{"compound": "MnZn3Te4", "space_group": "#160", "system": "parallel spin alignment", "method": "r2SCAN", "highest spin moment of any atom [μ_B]": 4.259}
{"compound": "CaCu2Zn3O6", "space_group": "P31m", "method": "MACE-MPA-0 (machine-learned potential)", "bulk elastic modulus [GPa]": 111}
{"compound": "BiTaSe4", "space_group": "Pnna", "method": "B1WC", "theoretical E_g^dir [eV]": 0.508}
{"compound": "RbKC2O2", "space_group": "#63", "system": "ε = +3% along [010], all other strain components zero", "method": "LDA", "theoretical E_g^dir [eV]": 1.790}
{"compound": "Mo3Se5Te", "space_group": "#8", "method": "GFN1-xTB (tight binding)", "remark": "doubtful: it relaxed to a cell whose proportions differ from the given one's by over 8%", "V/N [Å3/atom]": 20}
{"compound": "GaCl3", "space_group": "P-1", "method": "vdW-DF3-opt2", "V/N [Å3/atom]": 28, "lab value": "GaCl3 (C2/m): volume 29.31 Å³/atom (diffraction)"}
{"compound": "Ta2MoGa2", "space_group": "#127", "method": "PET-OMAD-S (machine-learned potential)", "E_form [eV atom⁻¹]": -0.2}
{"compound": "CuMnZrS4", "space_group": "#74", "method": "PBEsol", "magnetic moment per atom [μB per atom]": 0.5}